Task: estimate the r2SCAN result for Ca6ZrSe8 (space group Fm-3m) (-2.25% biaxial strain in the (001) plane).
Answer: volume 26 Å³ per atom

Task: estimate the rMS-RPBEl result for CsAu3Se2 (space group P-3m1) (on the lattice of CsAu3Te2).
Answer: calculated band gap 3.2 eV

Task: estimate the GW (G₀W₀@HSE06) result for Ba1 O6 Pt1 Se1 (space group P312).
Answer: calculated E$_g$ (direct) 4.748 eV

Q: What does MS-PBEl give for ZrAu2Al (space group Fm-3m)?
A: The volume is 18 Å³ per atom.

Task: estimate the BLYP result for Ba2Au3Pb (space group Pmm2) (on the lattice of Ba2Au3Ge).
Answer: D(E) averaged from about 0.2 eV below to about 0.2 eV above E$_F$ 0.569 states/eV per atom

Experimentally, Zr2N2S (P63/mmc) has an optical gap of 2.9 eV (film, nanostructure, 99 nm, ellipsometry).
Task: estimate the HSE06 result for Zr2N2S (space group P-3m1).
Answer: calculated band gap 1.4 eV

Q: What does r2SCAN+D3(BJ) give for Ba2 O6 Os1 (space group P$\bar{3}$m1)?
A: The ε$_s$ is 21.

Q: What does r2SCAN give for Ag2CdHfS2Te2 (space group Fmm2)?
A: The minimum optical phonon frequency ω$_{min}$ at the Γ point (imaginary modes negative) is 29.33 cm-1.

Task: estimate the MS2 result for Mo1 Ta1 Ti1 W1 (space group F$\bar{4}$3m).
Answer: formation energy 0.0 eV per atom

Q: What does rVV10 give for I8BrCl3 (space group P1)?
A: The average nearest-neighbor distance around Cl (CN = 2) is 2.668 Å.

Task: estimate the SevenNet-0 (machine-learned potential) result for Tl3CO3F (space group P63/m).
Answer: single-crystal elastic constant C44 2.87 GPa and Poisson's ratio (Voigt–Reuss–Hill average) 0.329

Q: What does DD-r2SCANH give for Be2 Hg1 Mg1 Te4 (space group P3m1)?
A: The calculated band gap is 1.9 eV.